Simulation summary

[r²SCAN+U] FeAsO4 (space group P2/c): volume per atom = 9.7 Å³ per atom; vs measured: FeAsO4 (P21/c): volume 12.36 Å³/atom (diffraction)
[r2SCAN meta-GGA] K2SiS4 (space group P-1): volume per atom = 29.6 Å³ per atom
[r2SCAN meta-GGA] PtSi2P2 (space group C2/c): volume per atom = 17.1 Å³ per atom
[r2SCAN meta-GGA] NbMoSi4 (space group P4/mmm): volume per atom = 14.0 Å³ per atom
[r²SCAN+rVV10] LaZnSbO (space group P4/nmm): volume per atom = 21.1 Å³ per atom
[GGA-PBEsol] ScPt4Sn5 (space group P-6m2): volume per atom = 21.2 Å³ per atom
[r2SCAN meta-GGA] ScTi4N5 (space group R-3m): volume per atom = 9.8 Å³ per atom
[r2SCAN meta-GGA] Ag2CuTaTe4 (space group P-42m): volume per atom = 31.0 Å³ per atom